| Compound | Space group | Case | Method | Remark | Result | experimental value |
|---|---|---|---|---|---|---|
| Zr3C2N | P-3m1 | - | r2SCAN | - | net magnetic moment 0.00 μB per atom | - |
| ScAl6N7 | P63 | - | r2SCAN | - | volume 10.9 Å³ per atom | - |
| MnCN2 | R-3m | - | r2SCAN | - | density 3.46 g/cm³; energy above competing phases 6 meV/atom; cohesive energy 5.41 eV/atom | - |
| CsRbMgGeTe4 | C2 | - | r2SCAN+rVV10 | - | Young's modulus 16 GPa | - |
| Ca2SnO4 | P-62m | (10-10) slab | r2SCAN | - | ionization potential 6.07 eV | - |
| NaLi3Mg2Cd2Bi4 | P-42m | - | HSE06 | - | computed least direct gap 0.25 eV | - |
| DyCuO3 | Pnma | - | r2SCAN+U | 4f levels left out | computed least direct gap 1.21 eV; computed band gap with spin-orbit coupling 1.02 eV | - |
| SrTa2Si4O14 | Cm | gap: HSE06, wavelength: 589, thickness: 500 | r2SCAN | - | computed Kane energy of the transition across the least direct gap 0.00 eV | - |
| V2O5 | Cc | - | HSE06 | - | computed least direct gap 3.15 eV | V2O5 (Pmmn): smallest direct gap = 2.3 eV (powder, diffuse reflectance) |
| MgNb6O16 | Pm | - | r2SCAN | - | density 5.12 g/cm³; energy above competing phases 57 meV/atom; cohesive energy 6.58 eV/atom | - |
| FeIr8 | I4/mmm | (301) slab | r2SCAN | - | work function 5.45 eV | - |
| LaAsO | Cmcm | - | PBEsol | - | density 6.53 g/cm³; energy above competing phases -9 meV/atom; states at Fermi level 0.15 per eV per atom | - |